First-principles data

hexagonal silica (SiO2) in P6_322, no. 182 (at 6 GPa) was studied in BLYP, where its calculated band gap equals 5.61 eV. In experiments on SiO2 (phase not stated) at ambient pressure, the band gap is 9.0 eV (indirect).
BAl2As2Sb in Cm was studied in HSE06@PBE (remark: doubtful: the step to a band edge, which was taken from another method's bands, may not hold here), where its calculated band gap equals 0.66 eV.
Within DFT-HSE06, tetragonal tungsten trisulfide (WS3) in P4/ncc, no. 130 is found to have a calculated band gap of 1.38 eV.
chloromagnesite (magnesium chloride) was studied in GW (G₀W₀@PBE), where its calculated band gap equals 8.14 eV. In the lab, MgCl2 (R-3m) shows a band gap of 7.5 eV (estimated from Cl K X-ray emission and absorption spectra).
Within vdW-DF, cubic AlScO3 in Pm-3m, no. 221 is found to have a calculated band gap of 1.44 eV.
monoclinic Ir2PtNiSi4 in Pm, no. 6 (+2.4% uniaxial strain along [100], other dimensions held) was studied in LAK, where its calculated band gap equals 0.00 eV.
Within DFT (LDA), Mo3Ru3Al5 in Cm (-1.2% biaxial strain in the (001) plane) is found to have a calculated band gap of 0.00 eV.
1T-SnSe2 in P-3m1 was studied in GW (G₀W₀@PBEsol), where its calculated band gap equals 0.70 eV. In experiments on SnSe2 (P-3m1), the band gap is 1.02 eV.
Rb2N2O3Se2S in Pm (-0.8% biaxial strain in the (001) plane) was studied in HSE06@PBE, where its calculated band gap equals 1.98 eV.
Within optB88-vdW, HfSe2 in P63/mmc (remark: doubtful: so small a gap may close between the k-points) is found to have a calculated band gap of 0.06 eV. Experiment gives HfSe2 (CdI2-type layered hexagonal, P-3m1) a band gap of 1.22 eV (single crystal, 300 K, optical absorption).
Within GFN1-xTB (tight binding), SnGe3C4 in C2/m is found to have a calculated band gap of 0.68 eV.
Within DFT-PBEsol, orthorhombic Ca2GaSb in Amm2, no. 38 is found to have a calculated band gap of 0.00 eV.